Calculated properties

Hf3TiO8 [I-42m] by LDA -> a-axis length 4.959 Å, lattice constant c 10.21 Å
LiFe2ZnAs2 [P4mm], Ni substituting for Li, 1 in 4 by MACE-MPA-0 (machine-learned potential) -> substitution energy E$_{sub}$ 0.9 eV
orthorhombic Al$_2$Ga$_2$As$_3$Sb [#25] by r2SCAN -> mean separation ⟨d⟩ between gallium and its 4 closest neighbors 2.513 Å
Mo$_3$S$_4$Se$_2$, neutral S on the Se site (site 2 of 2) in a sheet, supercell of 27 atoms by HSE06@PBE (remark: doubtful) -> ionization potential 5.8 eV
NbMn, (010)-oriented slab, ~11 Å thick ({110} of the parent cubic lattice) by RPBE (remark: doubtful) -> net spin moment 0.4 Bohr magnetons per atom
(001) monoclinic GeSiO$_4$ surface [#14], 9.4 Å thick film by r2SCAN (remark: doubtful: it includes the strain energy of another functional's geometry) -> surface energy γ 1.8 J/m2
tetragonal Li$_2$AlGaTe$_4$ [#82] by PET-OMat-S (machine-learned potential) -> incompressibility 27 GPa
(001) tetragonal AgFeAs surface [#129], 12.0 Å thick film by PBEsol (remark: doubtful) -> WF 3.6 eV
trigonal ZrMoSe$_2$Te$_2$ [#156], As at the Se position (next to 3 Zr), 1-in-8 replacement by rev-vdW-DF2 -> substitution energy E$_{sub}$ 1.6 eV
(010) monoclinic Sb$_2$SeTe$_2$ surface [#12], 8.4 Å thick film by PBEsol -> ionization potential 4.7 eV
NaO4I [C2/c], N substituting for O, 1 in 16 by r2SCAN (remark: doubtful) -> theoretical width of the largest electronic gap close to E$_F$ 1.548 eV, theoretical HOMO-LUMO energy gap ΔE$_{HL}$ 1.548 eV
AgInSSe [R3m], (11-20) surface, 3.8 Å film by PBEsol -> average nearest-neighbour interatomic distance 2.368 Å, vertical distance between the film's topmost and bottommost nuclei 3.470 Å, separation of the closest pair of atoms 2.302 Å
monoclinic SnPtS$_2$Se$_2$ [#10], freestanding sheet, number of layers: 1 by LDA -> electron affinity (EA) 5.0 eV
(001) rock-salt HfC surface, 11.5 Å thick film by PET-OMAD-S (machine-learned potential) -> surface energy γ 1.9 J/m2; vs measured: HfC (phase not stated): mean surface energy = 2.13 J/m² (1723 K, multiphase equilibrium)
(010) monoclinic InAlO$_3$ surface [#9], 12.1 Å thick film by RPBE (remark: doubtful: it includes the strain energy of another functional's geometry) -> surface energy γ 1.1 J/m2
Ge$_2$TeSe, freestanding sheet by PBE -> ionization potential 4.4 eV
GaAl3O6 [R3], Sn substituting for Al (site 2 of 3), 16.7% Sn by r²SCAN0 (remark: doubtful) -> total spin moment m$_s$ of the cell 0.979 μ_B
(010) monoclinic Cd$_4$SSe$_3$ surface [#8], 6.4 Å thick film by PBEsol -> ionization potential 5.9 eV
(11$\bar{2}$0) rhombohedral NaYbS$_2$ surface [#166], 3.9 Å thick film by HSEsol (remark: 4f levels left out) -> theoretical energy gap 4.0 eV; vs measured: bulk NaYbS2 (R-3m): optical gap = 2.7 eV (roughly, at an unstated temperature, by optical absorption)
rhombohedral BiSbSTe$_2$ [#160] by LDA (remark: doubtful: it includes the strain energy of another functional's geometry) -> formation energy -0.2 eV atom⁻¹
monoclinic HfZrS$_4$ [#10] by PET-OMAD-S+D3(BJ) (machine-learned potential) -> mean atomic volume 20 Å³/atom
(10$\bar{1}$0) hexagonal ReB$_2$ surface [#194], 5.0 Å thick film by PBE (remark: doubtful: it includes the strain energy of another functional's geometry) -> surface energy γ 3.3 J/m2
orthorhombic ScBiO$_2$S [#63] by MACE-MPA-0 (machine-learned potential) -> formation energy -2.0 eV atom⁻¹
rhombohedral Bi2SSeTe [R3m, no. 160] by PBE+D3 (remark: doubtful: it includes the strain energy of another functional's geometry) -> formation energy -0.4 eV atom⁻¹
beta-Y$_2$Si$_2$O$_7$ [#12] by SCAN -> harmonic mean of the directional hole effective masses 2.574 m_0
orthorhombic NbW$_3$Se$_8$ [#25], neutral vacant Se site (site 1 of 4), 24-atom supercell, referenced to the pure elements by PET-OMAD-S (machine-learned potential) (remark: doubtful: it includes the strain energy of another functional's geometry) -> defect formation enthalpy ΔH$_f$ 3.4 eV
tetragonal In$_2$PSb [#115], neutral In on the P site, supercell of 32 atoms by r2SCAN -> theoretical HOMO-LUMO energy gap ΔE$_{HL}$ 0.000 eV
monoclinic Sb$_2$OTe$_2$ [#12], freestanding sheet, 2L by PBE+D3(BJ) -> electron affinity (EA) 4.1 eV
(110) orthorhombic Si$_3$C$_2$Ge surface [#20], 4.5 Å thick film by HSE03 (remark: doubtful: the gap is so narrow that the bands may be crossed or inverted) -> theoretical energy gap 0.1 eV
Sc3In2GaN6 [P3m1] by PBEsol -> electron effective mass 0.26 m_0
cubic LaZn$_3$O$_4$ [#215] by PBE -> average DOS within approximately ±0.4 eV of the Fermi level 0.131 states/eV per atom, highest Γ-point phonon frequency of the simulation cell 519.8 cm⁻¹, energy of mixing ΔE$_{mix}$ (reference states: ZnO and LaO, both in space group F$\bar{4}$3m) -12.51 meV atom⁻¹
HfZrN2 [P4/mmm], (110) surface, 6.8 Å film by PBE -> WF 2.3 eV